First-principles data

rhombohedral Cd₄Se₃Te (112̄0) [R3m, #160], 6.6 Å thick by HISS → theoretical min. direct gap 2.560 eV
RbScS2, (11-20) film, about 10 Å thick, with K for the outermost Rb by HISS → theoretical min. direct gap 3.172 eV
SnGeSi [Imma] by DFT-HSE06 (remark: doubtful) → theoretical min. direct gap 0.445 eV
cubic Cs₂CeI₆ [Fm3̄m, #225] by SCAN+rVV10 → theoretical min. direct gap 0.913 eV
tetragonal Na₂PdH₄ (101) [I4/mmm, #139], 12.3 Å thick by DFT-HSE06 → theoretical min. direct gap 3.735 eV
triclinic YPSe₄ [P1̄, #2] by HISS → theoretical min. direct gap 2.431 eV
BeCd3S2Te2 [R3m] by DFT-PBEsol (remark: doubtful: the gap is so narrow that the bands may be crossed or inverted) → theoretical min. direct gap 0.090 eV
hexagonal NaBC (112̄0) [P6₃/mmc, #194], 7.0 Å thick by DFT (LDA) → theoretical min. direct gap 1.153 eV
Cd3Se2Te [Imm2], (100) surface, 13.2 Å film by HISS → theoretical min. direct gap 2.296 eV
orthorhombic RbKS (001) [Pnma, #62], 9.4 Å thick by DFT-HSE06 → theoretical min. direct gap 2.476 eV
orthorhombic GaAlSb₂ (100) [Pmn2₁, #31], 8.7 Å thick by GW (G₀W₀@r²SCAN) → theoretical min. direct gap 2.226 eV
tetragonal ScAsTe (100) [P4/nmm, #129], 3.9 Å thick by DFT-HSE06 → theoretical min. direct gap 0.791 eV
monoclinic InGa₂AlO₆ (100) [C2/c, #15], 9.3 Å thick by DFT-r2SCAN → theoretical min. direct gap 3.139 eV
RbCuO2 [C2/c], (100) surface, 6.4 Å film by DFT-HSE06 → theoretical min. direct gap 3.384 eV
trigonal MgCd₂SSe₂ (112̄0) [P3m1, #156], 7.8 Å thick by HISS+SOC → theoretical min. direct gap 2.742 eV
monoclinic Ge₂STe (010) [P2₁/m, #11], 8.0 Å thick by HISS → theoretical min. direct gap 1.128 eV
monoclinic Y₂LuScO₆ (010) [P2₁/c, #14], 5.5 Å thick by DFT-HSE06 → theoretical min. direct gap 4.534 eV
hexagonal Li₃As [P6₃/mmc, #194] by evGW0@r²SCAN → theoretical min. direct gap 2.847 eV
BaSF [C2/m], (100) surface, 5.9 Å film by DFT-HSE06 → theoretical min. direct gap 2.881 eV; vs expt.: bulk BaSF (C2/m): band gap = 2.7 eV (optical reflectance)
tetragonal TlIO₄ [I4₁/a, #88] by HISS → theoretical min. direct gap 4.482 eV
trigonal GaAl₃P₃As (112̄0) [P3m1, #156], 9.7 Å thick by DFT-HSE06 → theoretical min. direct gap 2.535 eV
YInSe3 [P21/m], (100) surface, 20.9 Å film by DFT-HSE06 → theoretical min. direct gap 2.481 eV
tetragonal Sc₃InN₄ [I4/mmm, #139] by DFT-HSE06 → theoretical min. direct gap 1.800 eV
xenotime-type ScAsO₄ by DFT-PBEsol → theoretical min. direct gap 3.589 eV